As measured, Ba2ZnWO6 (Fm-3m) has a volume of 13.37 Å³/atom (diffraction).
Q: What does DFT-PBEsol give for Ba2ZnWO6 in Fm-3m?
A: The volume per atom is 13 Å^3/atom.

Experiment gives Mg2Cu (Fddd) a volume of 18.22 Å³/atom (diffraction).
Q: What does vdW-DF2 give for Mg2Cu in Fm-3m?
A: The volume per atom is 21 Å^3/atom.

As measured, AgInTe2 (I-42d) has a volume of 33.02 Å³/atom (diffraction).
Q: What does DFT-PBEsol give for AgInTe2 in I-42d?
A: The volume per atom is 33 Å^3/atom.

As measured, C18H8B2N4O4 (P-1) at ambient pressure has a volume of 11.64 Å³/atom (173 K, diffraction).
Q: What does r2SCAN+D3(BJ) give for C18H8B2N4O4 in P-1, No. 2 (at 1 gigapascals)?
A: The volume per atom is 10 Å^3/atom.

Q: What does DFT-r2SCAN give for VZrCN in R3m, No. 160 (uniaxially strained by -1% along [0001])?
A: The volume per atom is 11 Å^3/atom.

Task: estimate the PET-OMAD-S (machine-learned potential) result for CdZrO3 in Pnma (at 5 GPa).
Answer: volume per atom 12 Å^3/atom

Task: estimate the DFT-HSE06 result for TiAlMo5 in Fmm2, No. 42 (at 3 gigapascals).
Answer: volume per atom 15 Å^3/atom

Q: What does DFT-PBEsol give for NbPt5Zn2 in I4/mmm, No. 139 (biaxial ε∥ = -3%, (001) plane)?
A: The volume per atom is 14 Å^3/atom.

Q: What does DFT-PBEsol give for Ge2Sn4Se5Te in P3m1, No. 156?
A: The volume per atom is 25 Å^3/atom.

Task: estimate the DFT-r2SCAN result for Na2H4InO4Br in P4/nmm.
Answer: volume per atom 13 Å^3/atom

Q: What does DFT-PBEsol give for ScPb2TaO6 in P4/mbm, No. 127?
A: The volume per atom is 13 Å^3/atom.

Q: What does DFT-PBEsol give for Cu4Se3 in I41/amd?
A: The volume per atom is 22 Å^3/atom.

Measurements on WO3 (P4/nmm) find a volume of 13.83 Å³/atom (diffraction).
Q: What does DFT-HSE06 give for alpha-WO3 in P4/nmm, No. 129?
A: The volume per atom is 14 Å^3/atom.

Q: What does PET-MAD-S 1.6+D3(BJ) (machine-learned potential) give for Sc3GaAl2N6 in Cm, No. 8?
A: The volume per atom is 12 Å^3/atom.

Q: What does mBEEF give for TaCu in Pm-3m, No. 221?
A: The volume per atom is 15 Å^3/atom.

Task: estimate the DFT-PBEsol result for ZnTl2CdF6 in P4/mmm, No. 123 (at 3 gigapascals).
Answer: volume per atom 15 Å^3/atom

Q: What does mBEEF give for CdHfN2 in I41/amd, No. 141?
A: The volume per atom is 13 Å^3/atom.

Task: estimate the SevenNet-0 (machine-learned potential) result for GaSnO3 in P-31m.
Answer: volume per atom 15 Å^3/atom

Q: What does PET-OMat-S (machine-learned potential) give for Zr2MnFeIr2Al2 in P-4m2, No. 115?
A: The volume per atom is 15 Å^3/atom.

Q: What does DFT-r2SCAN give for La2ZrO2 in I4/mmm, No. 139?
A: The volume per atom is 26 Å^3/atom.

Q: What does DFT-PBEsol give for Ba2SrHf3O9 in Cmmm, No. 65?
A: The volume per atom is 14 Å^3/atom.

Q: What does PET-OMat-S (machine-learned potential) give for TaVIr10 in Imm2, No. 44?
A: The volume per atom is 15 Å^3/atom.

Q: What does DFT-PBEsol give for YAlCO in P63mc?
A: The volume per atom is 13 Å^3/atom.

Q: What does DFT-r2SCAN give for Fe6In2SnPb3 in Imm2, No. 44 (at 3 gigapascals) (remark: not the ground state)?
A: The volume per atom is 19 Å^3/atom.

Q: What does SOGGA give for Nb3W4Mo in I4/mmm, No. 139 (at 10 gigapascals)?
A: The volume per atom is 16 Å^3/atom.

Task: estimate the HSEsol result for AuPd4In in Cmmm, No. 65.
Answer: volume per atom 16 Å^3/atom

Task: estimate the MACE-MPA-0 (machine-learned potential) result for FeCu2Al4 in R-3m, No. 166.
Answer: volume per atom 14 Å^3/atom

Task: estimate the DFT-PBEsol result for Hf2Nb3Te4 in Cm, No. 8.
Answer: volume per atom 22 Å^3/atom

Q: What does DFT-r2SCAN give for K4CuAgSbBi in Cm, No. 8 (uniaxially strained by +1% along [001])?
A: The volume per atom is 34 Å^3/atom.

Q: What does DFT-r2SCAN give for NaBaTeF in P4/nmm?
A: The volume per atom is 28 Å^3/atom.

Experimentally, VO2 (P21/c) has a volume of 9.84 Å³/atom (diffraction).
Q: What does DFT-PBEsol give for VO2 in Pnma, No. 62?
A: The volume per atom is 16 Å^3/atom.

Task: estimate the r2SCAN+rVV10 result for ZrS2 in P63mc, No. 186.
Answer: volume per atom 23 Å^3/atom